We ran VASP (r²SCAN) on GaAs with 1.1×10¹⁵ cm⁻³ Zn at +0.51% strain (remark: the next with an even envelope) and found that its splitting to the next level is 16.6 meV. We ran r²SCAN+rVV10 on a K2CuP(100) slab (space group Cmcm, No. 63) and found that its semilocal ionisation energy is 1.56 eV and its semilocal electron affinity is 0.26 eV. When the (102) surface of cotunnite-type CaH2 (space group Pnma) is calculated with r²SCAN+rVV10, the surface energy is 0.84 J/m². When CuZnBr3 (space group C222, No. 21) is calculated with r²SCAN+rVV10, the formation energy is -0.73 eV per atom. We ran r2SCAN meta-GGA on ZrIr2Si2 (space group I4/mmm, No. 139) and found that its density is 11.42 g/cm³, its energy above competing phases is 17 meV/atom, its cohesive energy is 6.85 eV/atom and its states at Fermi level is 0.31 per eV per atom. When Sr2(CN2)Cl2 (space group C2/m, No. 12) is calculated with r2SCAN meta-GGA, the hole self-trapping energy is 0.67 eV and the depth of the self-trapped hole's level is 1.55 eV. We ran r2SCAN meta-GGA on ordered ThSe0.5S0.5 (space group R-3m, No. 166) and found that its formation energy is -1.88 eV per atom. We ran r²SCAN+rVV10 on NbOCl3 (niobium oxytrichloride) (space group C2/c, No. 15) and found that its computed band gap is 2.07 eV. When VRe2Si2 (space group P4/mbm, No. 127) is calculated with r2SCAN meta-GGA, the density is 11.56 g/cm³, the energy above competing phases is 310 meV/atom, the cohesive energy is 5.96 eV/atom and the states at Fermi level is 0.48 per eV per atom. When α-molybdenum diboride is calculated with r2SCAN meta-GGA, the computed band gap is 0.00 eV. As measured, it has a band gap of 0 eV (hexagonal, metallic, no gap). We ran r²SCAN+rVV10 on Hf2P3Se (space group P4/nmm, No. 129) and found that its magnetic moment is 0.00 μB per atom. We ran r²SCAN+rVV10 on CaI2 (calcium iodide) (space group P-3m1, No. 164) and found that its density is 4.05 g/cm³, its energy above competing phases is -704 meV/atom and its cohesive energy is 3.56 eV/atom. Experimentally, CaI2 (P-3m1) has a density of 4 g/cm³ (298 K) and a cohesive energy of 3.288 eV per atom (298 K). We ran DFT (PBEsol) on TiN on 2.75 nm HfO2 and 0.4 nm SiO2, cap plane with 2 Al and 1 Sc, oxygen plane with 3 vacant, contact plane with 4 vacant and found that its work of separation is 6.14 J/m². We ran r2SCAN meta-GGA on V5Si3 (pentavanadium trisilicide) (space group I4/mcm, No. 140) and found that its magnetic moment is 0.00 μB per atom. We ran NEVPT2 on Na3Al3(PO4)4 (space group C2/c, No. 15) and found that its energy of Cr³⁺'s ⁴T2 band is 2.05 eV and its energy of Cr³⁺'s ⁴T1(F) band is 3.08 eV. When KZnSb (space group P-6m2, No. 187) (gap: HSE06, wavelength: 589, thickness: 500) is calculated with PBE with spin-orbit coupling, by independent particles and with the shift to HSE06's gap, the electronic permittivity by independent particles with spin-orbit coupling is 9.56. We ran DFT (PBE) on KPt2Si2 (space group I4/mmm) and found that its magnetic moment is 0.00 μB per atom. When V2ReTc (space group Fm-3m, No. 225) is calculated with r²SCAN+rVV10, the density is 11.78 g/cm³, the energy above competing phases is 3 meV/atom, the cohesive energy is 6.57 eV/atom and the states at Fermi level is 0.40 per eV per atom. We ran r2SCAN meta-GGA on the (11-22) surface of Lu5Ir3 (space group P63/mcm) and found that its work function is 3.35 eV. When Pt2AuCd (space group P2/m, No. 10) is calculated with DFT (PBE), the density is 17.01 g/cm³, the energy above competing phases is 24 meV/atom, the cohesive energy is 3.87 eV/atom and the states at Fermi level is 0.50 per eV per atom. When Zr2Ga3 (space group Fdd2, No. 43) is calculated with r2SCAN meta-GGA, the volume is 17.9 Å³ per atom. As measured, it has a volume of 17.85 Å³/atom (diffraction). When Zr2Ir2In (space group P4/mbm, No. 127) is calculated with r2SCAN meta-GGA, the formation energy is -0.81 eV per atom. We ran r2SCAN meta-GGA on a H interstitial (H_i) in Ca3Cu7Al2 (space group R-3m, No. 166) and found that its binding energy of one added H atom is 0.16 eV, its volume that one added H atom takes up is 3.3 Å³ and its change of the cell's net moment with one H atom added is 0.00 μB. When Ca2SiS4 (calcium thiosilicate) (space group Pnma, No. 62) is calculated with r²SCAN+U, at the ground state's structure, the estimated depth of Eu²⁺'s 5d level below the conduction band is 0.61 eV. We ran r2SCAN meta-GGA on LaMg3P3 (space group P6_3/mmc, No. 194) and found that its volume is 23.6 Å³ per atom. We ran VASP (LDA) on 30 nm Ge:Ga ([Ga] = 1×10²⁰ cm⁻³) on Ge:P ([P] = 1×10¹⁷ cm⁻³) after a 750 °C/0.3 s anneal and found that its active dopant at the surface is 9.99 10¹⁹ cm⁻³. When 400 °C-annealed ZnTe with a CdTe content of 10% and phosphorus doping of 10^18 cm⁻³ (growth conditions: 650 °C, anion share 0, 10^−1 bar hydrogen) is calculated with VASP (PBEsol) (remark: in holes, at the solubility limit), the log10 of the doping limit per cm³ is 19.90. We ran r2SCAN meta-GGA on Cs2KAlO3 (space group C2/m, No. 12) and found that its energy above competing phases is 17 meV/atom. We ran our DFT code (PBEsol) on MoS2: monolayer MoS2 with 3 Mo removed, structure 05e8a1 and found that its energy from the start is -0.12 eV. When LaNiGa2 (space group Cmmm, No. 65) is calculated with DFT (PBEsol), the formation energy is -0.64 eV per atom. We ran r²SCAN+rVV10 on a Li2PdGa(110) slab (space group F-43m, No. 216) and found that its surface energy is 1.12 J/m². When the (100) surface of antiperovskite Fe3SnC (space group Pm-3m) is calculated with r2SCAN meta-GGA (remark: on the Fe2C side of (100), nearest to Fe), the barrier to splitting gaseous H2 in r2SCAN is 0.37 eV, the transition-state energy for splitting H2 in r2SCAN is 0.37 eV and the energy of H2's fragments side by side in r2SCAN is -0.16 eV.